Within DFT-PBEsol, Ca5As3H (P63/mcm) is found to have a hole effective mass (harmonic mean over directions) of 0.173 mₑ.
NiMo (No. 123) (under biaxial strain of +1.6% in the (001) plane) was studied in DFT (LDA), where its electronic DOS in a window of about ±0.2 eV centered on the Fermi energy equals 1.032 states/eV per atom, its average v_F equals 3.931 10⁵ m/s, its E_strained − E_unstrained equals 6.123 meV/atom and its average in-plane stress (tensile positive) equals 5.521 GPa.
TiSiN₂O (No. 8) was studied in DFT-PBE, where its electron effective mass m* equals 1.85 mₑ.
Zr₂HfPb₃S₉ (No. 65) (fixed Pb₃HfTi₂S₉ cell) was studied in DFT-r2SCAN, where its mean distance to the closest neighbouring atom equals 2.524 Å and its ⟨d⟩ from the Zr site to its 6 NNs equals 2.451 Å.
Within PET-OMat-S+D3(BJ) (machine-learned potential), Al₂NP (No. 160) (under biaxial strain of +2.4% in the (0001) plane, other dimensions fixed) is found to have a lowest zone-center optical phonon frequency (negative if imaginary) of 151.2 cm-1.
Within PET-MAD-S 1.6 (machine-learned potential), NaCs₂I₃ (No. 164) is found to have a formation energy of -1.77 eV/atom.
Within PET-OMat-S (machine-learned potential), AlTlMg₂Cl₈ (No. 65) (under 1.5 GPa pressure) (remark: doubtful: it relaxed to a cell whose proportions differ from the given one's by over 8%) is found to have a mean atomic volume of 26.0 A^3/atom.
Within DFT-PBE, triiron aluminide (Fe₃Al) (No. 194) (under 12 GPa pressure) is found to have a mean atomic volume of 11.3 A^3/atom.
ordered Mg₂Sn₀.₅Si₀.₅O₄ (No. 10) was studied in DFT-PBE, where its lattice constant a equals 5.124 Å, its unit-cell edge length b equals 2.973 Å, its c equals 9.482 Å, its density ρ equals 4.280 g/cm³, its mean distance to the closest neighbouring atom equals 1.956 Å and its angle between the a and c axes of the conventional cell equals 92.42 deg.
Within DFT (LDA), ZnMg₂O₃ (No. 164) (+1.6% strain along [1-100], no Poisson relaxation) is found to have an E_strained − E_unstrained of 2.425 meV/atom and a σ_uniaxial (tensile > 0) of 5.115 GPa.
Within PBE+D3(BJ), Si2GeO6 (C222) (-2% biaxial strain in the (100) plane) is found to have a theoretical smallest valence-to-conduction band gap at the same k-point of 4.856 eV.
Within MACE-MPA-0 (machine-learned potential), a nanosheet of indium monotelluride (InTe) (+2% in-plane biaxial strain) is found to have an E_strained − E_unstrained of 5.260 meV/atom and a mean normal membrane stress (tension positive) of 0.964 N/m.
Within MS2, RuCu (R-3m) (remark: doubtful: it includes the strain energy of another functional's geometry) is found to have an energy relative to the Cmmm phase of -116.6 meV/atom.
Within DFT-PBEsol, 3C-silver (remark: doubtful) is found to have a bulk modulus B of 120 GPa. Measurements on it find a bulk modulus of 101 GPa.
Within DFT-PBEsol, GaBi₂ScO₆ (No. 146) (-1.5% uniaxial deformation along [0001]) is found to have a lattice constant a of 5.630 Å, a c of 13.81 Å, a density ρ of 8.262 g/cm³, a mean distance to the closest neighbouring atom of 2.062 Å, a min. Bi–1NN distance of 2.316 Å and a distance from Bi to its farthest first-shell neighbor of 2.475 Å.
Within PET-OMat-S (machine-learned potential), ordered Ba₀.₅Sr₀.₅Cd₂Sb₂ (No. 10) is found to have a bulk modulus B of 36 GPa.
MoNb₂ZrN₄ (No. 10) was studied in DFT-PBEsol, where its electronic DOS in a window of about ±0.2 eV centered on the Fermi energy equals 0.288 states/eV per atom.
Within DFT-PBE, MoVN₂ (No. 194) (P-3m1-type order, 25% pairs of dissimilar atoms) is found to have an electronic DOS in a window of about ±0.4 eV centered on the Fermi energy of 0.444 states/eV per atom and an energy relative to the P3m1 ordering with 12% unlike pairs of 4.353 meV/atom.
B3 zinc oxide (under biaxial strain of +3% in the (111) plane) was studied in DFT (LDA), where its hole effective mass (harmonic mean over directions) equals 0.352 mₑ, its E_strained − E_unstrained equals 16.26 meV/atom and its average in-plane stress (tensile positive) equals 7.491 GPa. In the lab, unstrained ZnO (wurtzite, P63mc) shows a hole mass of 0.59 m_e.
Within PET-OMat-S (machine-learned potential), pyrite-type CdS₂ (+3% uniaxial deformation along [111]) is found to have an E_strained − E_unstrained of 3.922 meV/atom and a σ_uniaxial (tensile > 0) of 1.906 GPa.
Within LAK, PbHfSr₂O₆ (No. 123) (remark: doubtful) is found to have a hole effective mass (harmonic mean over directions) of 0.605 mₑ.
Within DFT-r2SCAN, SbFeO₃ (No. 160) (+1.5% uniaxial deformation along [0001]) is found to have a mean atomic volume of 13.2 A^3/atom.
Within DFT (LDA), cadmium antimonide (CdSb) (No. 61) (under biaxial strain of -1.5% in the (001) plane) is found to have a mean atomic volume of 27.1 A^3/atom. When unstrained CdSb (Pbca) is measured, the volume is 28.46 Å³/atom (diffraction).
Within DFT-PBE, Cs2CaZnBr6 (Fm-3m) is found to have an electron effective mass m* of 0.32 mₑ.
NbHf₂ (No. 164) (under 4 GPa pressure) was studied in DFT-PBE, where its lattice constant a equals 3.178 Å, its c equals 14.13 Å, its density ρ equals 12.09 g/cm³, its mean distance to the closest neighbouring atom equals 2.916 Å, its min. Hf–1NN distance equals 2.954 Å and its distance from Hf to its farthest first-shell neighbor equals 3.178 Å.
4H-silicon carbide (No. 186) (under biaxial strain of -1.5% in the (0001) plane) was studied in DFT-PBEsol, where its static dielectric constant equals 10.5. Experimentally, SiC (4H, P63mc) has a static permittivity of 10 (298 K, undoped).
NbGaC₂ (No. 186) (under biaxial strain of +3% in the (11-20) plane) was studied in DFT-PBEsol (remark: doubtful: the gap is so narrow that the bands may be inverted), where its electron effective mass m* equals 0.33 mₑ.
Ni₃PtCo₃Fe (No. 115) was studied in DFT-PBEsol, where its formation energy equals -0.04 eV/atom.
Within WC, a nanosheet of VHf₂Se₆ (+1% in-plane biaxial strain) is found to have an electronic DOS in a window of about ±0.2 eV centered on the Fermi energy of 0.555 states/eV per atom, a spin polarisation near the Fermi level of 85.15 % and a highest spin magnetic moment among all atomic sites of 1.222 Bohr magnetons.
Pb2SnTiO6 (P4/mmm) was studied in DFT-PBEsol, where its theoretical bandgap energy equals 1.80 eV.
Al₂MgCGe (No. 156) (+1.2% uniaxial deformation along [0001]) was studied in WC, where its electronic DOS in a window of about ±0.2 eV centered on the Fermi energy equals 0.178 states/eV per atom.
Within DFT-PBEsol, CuCo (No. 166) is found to have a net magnetic moment μ of 0.80 μB per atom.